AgAl6CoRu2 in Amm2, at 10 GPa | DFT (r2SCAN) | cell volume per atom: 13.0 Å3/atom
Al3Fe2Sn in Fd-3m | BEEF-vdW | cell volume per atom: 15.1 Å3/atom
Cu8V in I4/mmm, ε_[001] = +3%, uniaxial | SevenNet-0 (machine-learned potential) (remark: not the ground state) | cell volume per atom: 12.1 Å3/atom
ordered NbReS2.5Te1.5 in P3m1, -1% biaxial strain parallel to (0001) | r2SCAN+D3(BJ) | cell volume per atom: 20.3 Å3/atom
Na2LaYS4 in I-4m2 | DFT (PBEsol) | cell volume per atom: 23.2 Å3/atom
ordered In0.6Al0.4Sb0.6As0.4 in Cm, -2% biaxial strain parallel to (001) | hybrid DFT (HSE06) | cell volume per atom: 29.0 Å3/atom
C10H9BrClNO2 in P2_1 | PET-OMAD-S+D3(BJ) (machine-learned potential) | cell volume per atom: 10.1 Å3/atom; vs measured: volume 10.69 Å³/atom (110 K, diffraction)
Ta5Mn4Rh in P4/mmm | DFT (PBEsol) | cell volume per atom: 14.2 Å3/atom
ordered InTe0.5S0.5 in Ima2, -1.2% biaxial strain parallel to (001) | rev-vdW-DF2 | cell volume per atom: 29.3 Å3/atom
Pb5C2Ge3 in R3m | DFT (r2SCAN) | cell volume per atom: 26.6 Å3/atom
antifluorite CMg2, ε_[111] = -2%, uniaxial | DFT (PBEsol) | cell volume per atom: 13.2 Å3/atom
Mo6Co7 in R-3m, +2.4% uniaxial strain along [0001] | DFT (PBEsol) | cell volume per atom: 12.4 Å3/atom; vs measured: unstrained Mo6Co7 (R-3m): volume 12.90 Å³/atom (diffraction)
Co2Er3Zn in P4/mmm | DFT (PBEsol) | cell volume per atom: 18.5 Å3/atom
As4Ga2Sr3 in C2/m, ε_[010] = +1%, uniaxial | DFT (PBEsol) | cell volume per atom: 25.9 Å3/atom
RbCaH3 in Pm-3m | PBEsol+D3(BJ) | cell volume per atom: 17.1 Å3/atom; vs measured: volume 18.80 Å³/atom (diffraction)
AgLiSc2Te4 in Ima2 | DFT (PBEsol) | cell volume per atom: 25.5 Å3/atom